| Formula | Space group | Case | measured | Theory | Remark | Result |
|---|---|---|---|---|---|---|
| RuCoSi2 | P2_1, monoclinic | strained +2.4% in shear between [010] and [100] | - | GGA-PBEsol | - | electronic DOS in a window of about ±0.2 eV centered on the Fermi energy 0.614 states/eV per atom; spin polarization near E_F -11.76 %; maximum atom-resolved spin moment 0.542 μB; E_strain 2.528 meV atom⁻¹; shear stress 2.779 GPa |
| diamond cubic tin | - | -0.8% strain applied along the [001] axis | Sn (diamond cubic (alpha-Sn), Fd-3m): highest zone-centre phonon 198 cm⁻¹ (film, 300 K, Raman spectroscopy) | GGA-PBE | without LO-TO splitting | highest Γ-point phonon frequency 174 cm⁻¹ |
| TiSnTaS6 | P3m1 | +2% biaxial strain in the (0001) plane | - | PBE+D3(BJ) | - | calculated electronic band gap 0.0 eV |
| RbCs3BrICl2 | P4/mmm | - | - | LDA | without LO-TO splitting | highest Γ-point phonon frequency 127 cm⁻¹ |
| ordered SnS0.5Se0.5 | - | two-dimensional crystal, at the lattice parameters of Ge2SSe | - | GGA-PBEsol | - | ionisation energy 4.2 eV |
| Al3PAs2 | P3m1, trigonal | +0.5% isotropic strain within the (0001) plane | - | HSE06@PBE | - | calculated minimum vertical band gap 2.910 eV |
| B4As3Sb | Cm, monoclinic | - | - | HSE06@PBE | - | calculated minimum vertical band gap 1.922 eV |
| ordered Ge0.5Si0.5C | P6_3mc, hexagonal | - | - | GGA-PBE | - | V/N 11 Å^3/atom |
| Co3Au3Al2 | Fmmm, orthorhombic | - | - | r²SCAN | doubtful: it includes the strain energy of another functional's geometry | enthalpy of formation -0.1 eV per atom |
| ordered Sn0.4Ge0.6Te | C2/m, monoclinic | - | - | rev-vdW-DF2 | doubtful | electron effective mass 0.09 m_e |
| NbW3O8 | - | two-dimensional crystal | - | RPBE | - | work function Φ 6.8 eV |
| TaNb2C3 | P3m1, trigonal | at the lattice parameters of TaNb2N3 | - | r2SCAN+rVV10 | doubtful: the average over energy may be far from the value at the Fermi level itself, and can even change the other way | electronic DOS in a window of about ±0.4 eV centered on the Fermi energy 0.592 states/eV per atom |
| CuScO2 (copper scandium oxide) | P6_3/mmc, hexagonal | at the lattice parameters of CuGaO2 | - | GGA-PBEsol | - | mean distance to the closest neighbouring atom 1.843 Å; avg. NN distance at the Sc site (6 neighbors) 2.026 Å |
| TaNiGe2Si2 | F222, orthorhombic | - | - | PET-OMat-S (machine-learned potential) | - | enthalpy of formation 0.0 eV per atom |
| CoCuAl2 | Pmc2_1, orthorhombic | - | - | GGA-PBEsol | - | V/N 12 Å^3/atom |
| Rb2SrCaBr6 | P2_1/c, monoclinic | - | - | GGA-PBE | - | D_calc 3.372 g/cm³; mean distance to the closest neighbouring atom 3.065 Å; lattice parameter a 11.52 Å; lattice parameter b 7.988 Å; c-axis lattice parameter 8.327 Å; lattice angle β of the conventional cell 90.07 deg |
| MoTe2 (molybdenum ditelluride) | - | two-dimensional crystal | - | LDA | - | calculated electronic band gap 0.0 eV |
| YAlO3 (yttrium orthoaluminate) | R-3c, rhombohedral | - | YAlO3 (Pnma): size of the birefringence 0.017 (single crystal, at 589 nm); YAlO3 (orthorhombic distorted perovskite (Pbnm), Pnma): electronic permittivity 3.677 (single crystal, along a, 300 K, spectroscopic ellipsometry); YAlO3 (perovskite): refractive index 1.94 (emission peak 347 nm) | GGA-PBE | - | lowest Γ-point phonon frequency excluding acoustic modes (imaginary reported as negative) 25.28 cm⁻¹; ε_∞ (isotropic average) 4.238; orientationally averaged refractive index in the long-wavelength limit 2.059; refractive index difference n_e − n_o -0.047 |
| Pb3ZrTi2O9 | Pm, monoclinic | ε_biax = +1.6% in the (010) plane, all other strains zero | - | GGA-PBE | doubtful | m_h* (harmonic average over directions) 0.657 m_e |
| YSc4N5 | Immm, orthorhombic | +0.8% isotropic strain within the (001) plane | - | r²SCAN | - | E_strain 2.012 meV atom⁻¹; ⟨σ_∥⟩ (tension positive) 3.597 GPa |
| Na2MoO4 (sodium molybdate) | Fd-3m, cubic | -1% strain applied along the [001] axis | - | LAK | - | E_strain 0.467 meV atom⁻¹; σ (uniaxial, tension positive) -1.229 GPa |
| ordered In0.75Ga0.25P | I-43m, cubic | - | - | GGA-PBEsol | - | lowest Γ-point phonon frequency excluding acoustic modes (imaginary reported as negative) 35.13 cm⁻¹ |
| Al5As2Sb3 | R3m | - | - | TPSS | - | m_h* (harmonic average over directions) 0.232 m_e |
| B2 WMo | Pm-3m | -1.5% uniaxial strain along [111] | - | PET-OMAD-S (machine-learned potential) | - | lowest Γ-point phonon frequency excluding acoustic modes (imaginary reported as negative) 179.9 cm⁻¹ |
| Sr2ZrPbO6 | Fm-3m, cubic | - | - | GGA-PBE | - | calculated minimum vertical band gap 2.806 eV |
| Co2NiCu | R3m, rhombohedral | - | - | SCAN | - | magnetic moment per atom 1.0 μ_B/atom |
| TaHf2N3 | P-6m2, hexagonal | at the lattice parameters of TaNb2N3 | - | AM05 | - | electronic DOS in a window of about ±0.2 eV centered on the Fermi energy 0.510 states/eV per atom |
| TaW4Mo3 | Cmmm, orthorhombic | +1% strain applied along the [010] axis | - | r²SCAN | - | V/N 16 Å^3/atom |
| Si8C7Ge | Pm, monoclinic | - | - | GGA-PBE | - | lattice parameter a 5.570 Å; lattice parameter b 3.156 Å; c-axis lattice parameter 10.60 Å; D_calc 3.400 g/cm³; mean distance to the closest neighbouring atom 1.928 Å; lattice angle β of the conventional cell 90.07 deg |
| Ca3BiTaO7 | I4mm | - | - | PBE+D3(BJ) | - | V/N 16 Å^3/atom |
| MgCdZn2S4 | P3m1, trigonal | -2% strain applied along the [0001] axis | - | GLLB-SC | - | electron effective mass 0.21 m_e |
| ZnPb4SSe4 | I4mm, tetragonal | - | - | LDA | - | V/N 25 Å^3/atom |